Compound & Space group & System & Theory & Remark & Calculated band-gap energy [eV] & experiment \\
\hline
tetragonal AlHg2CuS4 & I-42m & - & hybrid DFT (HSE06) & - & 1.4 & - \\
monoclinic Li3SbO4 & P2/c & - & hybrid DFT (HSE06) & - & 5.2 & - \\
hexagonal ScTlS2 & P6_3/mmc & start: r²SCAN & GW (G0W0@r2SCAN) & - & 1.8 & band gap 1.51 eV (optical) \\
hexagonal Sn3Zr2Ho3 & P6_3/mcm & - & DFT (r2SCAN) & 4f levels left out & 0.0 & - \\